Simulation summary

Crystal  Symmetry  System  Functional  Remark  Result  experimental value
tetragonal GeTe2  I4/mmm, No. 139  using the SnTe2 cell parameters  r2SCAN+rVV10  -  density of states N(E) averaged over approximately E_F ± 0.2 eV 0.433 states/eV per atom  -
hexagonal NiTiGe  P-62m, No. 189  -  GGA-PBEsol  without LO-TO splitting  highest optical phonon frequency at Γ 313 1/cm  -
ZrTi3C2  Pm  -  HSE  -  theoretical band gap E_g 0.00 eV  -
orthorhombic In3Al2As2Bi3  Imm2, No. 44  -  LDA  -  VRH shear modulus G 23.50 GPa; E_VRH 60.86 GPa; Hill-averaged Poisson ratio 0.295; longitudinal acoustic velocity (polycrystalline average) 3.553 km s⁻¹; transverse elastic wave velocity in the polycrystal 1.916 km s⁻¹; Debye characteristic temperature from elastic data 203.8 K  -
cubic AlNiGe  F-43m, No. 216  under an applied pressure of 12 GPa  HSE  -  cell volume per atom 13.5 Å3/atom  -
tetragonal Pb5SnSiC  I-4, No. 82  -  PET-OMat-S (machine-learned potential)  doubtful: the cell and its end members may not have kept one structure  ΔE_mix vs. I-4 SnPb5Si2 and I-4 SnPb5C2 8.120 meV per atom  -
Sr2OsH6  Fm-3m  -  GGA-PBEsol  -  E_form -0.63 eV per atom  -
tetragonal Al4Ru5IrMo2  I4/mmm, No. 139  -  LDA  doubtful: it includes the strain energy of another functional's geometry  ΔE_mix vs. P4/mmm MoIr3Al2 and P4/mmm MoRu3Al2 -25.81 meV per atom  -
trigonal Fe2Si  P-3m1, No. 164  -  LDA  -  magnetic moment per atom 0.63 μB/atom  -
tetragonal CuScMg  I4mm, No. 107  -  HSE  -  E_form -0.13 eV per atom  -
KLa2NbO6  C2/m  -  GW (G0W0 from HSE06)  -  theoretical minimum direct band gap 5.879 eV  -
monoclinic Zn2MgAsClI2  Pm, No. 6  -  HSE  -  theoretical band gap E_g 2.57 eV  -
rhombohedral Zn2Sn2SSe3  R3m, No. 160  -  LDA  -  cell volume per atom 25.9 Å3/atom  -
rhombohedral Cu4CaP2  R-3m, No. 166  -  GGA-PBEsol  -  cell volume per atom 14.3 Å3/atom  -
rhombohedral KCsH2  R3m, No. 160  -  r2SCAN+D4  -  E_form -0.29 eV per atom  -
hexagonal FeMn5  P-62m, No. 189  -  HSE  -  theoretical band gap E_g 0.00 eV  -
triclinic As4S3O  P1, No. 1  -1.5% isotropic strain within the (001) plane  LDA  -  theoretical minimum direct band gap 0.403 eV  -
trigonal GaBNP  P3m1, No. 156  -3.6% (0001) biaxial strain, out-of-plane dimension fixed  GGA-PBEsol  -  directionally averaged hole effective mass (harmonic mean) 0.399 m0; E_strained − E_unstrained 45.09 meV per atom; mean biaxial stress (tension positive) -18.36 GPa  -
tetragonal MoNb4  I4/m, No. 87  -  HSE  -  theoretical band gap E_g 0.00 eV  -
tetragonal AlInAsSb  P-4m2, No. 115  -  GGA-PBEsol  -  frequency of the lowest Γ-point optical mode (negative values denote imaginary frequencies) 36.58 1/cm; direction-averaged lattice contribution to the thermal conductivity at 300 K 9.735 W/(m K); lattice thermal conductivity perpendicular to the c axis at 300 K 11.31 W/(m K); phonon thermal conductivity along the c-axis at 300 K 6.578 W/(m K); directionally averaged lattice thermal conductivity at 300 K without isotope scattering 9.789 W/(m K)  -
tetragonal Ti3Mg5  I4/mmm, No. 139  -  GGA-PBEsol  -  room-temperature resistivity 62.9 μΩ·cm  -
NaLiZnSe2  P3m1  -  DSH  -  theoretical minimum direct band gap 2.827 eV  -
tetragonal GaNi2Pt  I-4m2, No. 119  -  GGA-PBEsol  -  bulk modulus K 219 GPa  -
Sr2AuO2Cl  R-3m  -  MACE-MPA-0 (machine-learned potential)  -  cell volume per atom 22.7 Å3/atom  -
CoAg3C6N6  P-31m  -  GGA-PBEsol  without LO-TO splitting  highest optical phonon frequency at Γ 2257 1/cm  highest zone-centre phonon 2205 cm⁻¹ (80 K, Raman spectroscopy)
monoclinic InBiTe3  P21/m, No. 11  -  BLYP+D3  -  E_form -0.31 eV per atom  -
L10 MnIr  P4/mmm, No. 123  +1.5% [001] uniaxial strain  SCAN  -  magnetic moment per atom 0.00 μB/atom  -
rhombohedral AlIn4P5  R3m, No. 160  -  GGA-PBEsol  -  directionally averaged hole effective mass (harmonic mean) 0.173 m0; VRH shear modulus G 34.26 GPa; E_VRH 88.39 GPa; elastic constant C11 122.6 GPa; elastic constant C12 47.33 GPa  -
orthorhombic ScLuS2BrCl  Pmm2, No. 25  -  r²SCAN  -  directionally averaged hole effective mass (harmonic mean) 0.653 m0  -
tetragonal ZrHfN2O  I4mm, No. 107  +1.5% [110] uniaxial strain  DD-r2SCANH  -  theoretical minimum direct band gap 3.545 eV  -
BaLa2SnO6  R3  +3% uniaxial strain along [0001]  r²SCAN  -  cell volume per atom 17.2 Å3/atom  -
monoclinic BiSAt  P21/m, No. 11  +4.5% [100] uniaxial strain  r2SCAN+D3(BJ)  -  theoretical band gap E_g 1.73 eV  -